Simulation summary

Task: estimate the PBE result for TaAl4 (space group C2/m).
Answer: V/N 17.0 Å³/atom

Task: estimate the PBE result for FeBC (space group No. 186).
Answer: V/N 8.1 Å³/atom

Task: estimate the SevenNet-l3i5 (machine-learned potential) result for spinel CdRh2O4.
Answer: V/N 12.7 Å³/atom

Task: estimate the LDA result for ordered Mg0.25Cd0.25Zn0.5Se (space group No. 8).
Answer: V/N 24.2 Å³/atom

Task: estimate the PET-OMAD-S+D3(BJ) (machine-learned potential) result for orthorhombic tritantalum pentanitride.
Answer: V/N 12.5 Å³/atom
In the lab, Ta3N5 (Cmcm) shows a volume of 12.82 Å³/atom (diffraction).

Q: What does PBEsol give for Sr3CdIn2Al6Sb3 (space group No. 157)?
A: The V/N is 27.4 Å³/atom.

Task: estimate the SevenNet-l3i5+D3(BJ) (machine-learned potential) result for diantimony trisulfide (space group No. 166).
Answer: V/N 23.0 Å³/atom
Experiment gives Sb2S3 (Pnma) a volume of 24.25 Å³/atom (diffraction).

Task: estimate the PBEsol result for CuGa2SiN4 (space group P-6m2).
Answer: V/N 10.3 Å³/atom

Q: What does MACE-MPA-0 (machine-learned potential) give for low cristobalite (silicon(IV) oxide)?
A: The V/N is 15.5 Å³/atom.
When SiO2 (P41212) is measured, the volume is 14.27 Å³/atom (296 K, diffraction).

Task: estimate the PBEsol result for ordered In0.25Al0.75N (space group No. 156).
Answer: V/N 11.6 Å³/atom

Task: estimate the MACE-MPA-0+D3(BJ) (machine-learned potential) result for ordered Cd0.25Hg0.25Zn0.5Se0.75S0.25 (space group No. 6).
Answer: V/N 24.9 Å³/atom

Q: What does r2SCAN give for rubidium cadmium tribromide (space group No. 221)?
A: The V/N is 33.4 Å³/atom.